Q: What does HSE06+D3 give for triclinic CF₅NS₂ (#2) (under 1.5 GPa pressure)?
A: The unit-cell edge length a is 4.687 Å, the lattice parameter b is 7.055 Å, the c-axis length is 7.566 Å, the theoretical density is 2.473 g/cm³, the nearest-neighbor distance averaged over all atoms is 1.490 Å and the shortest F–neighbor distance in the first coordination shell is 1.569 Å.
In experiments on CF5NS2 (P-1), a = 4.851, b = 7.407, c = 7.946 Å (single crystal, low-temperature single-crystal X-ray diffraction, on the paper's own axes).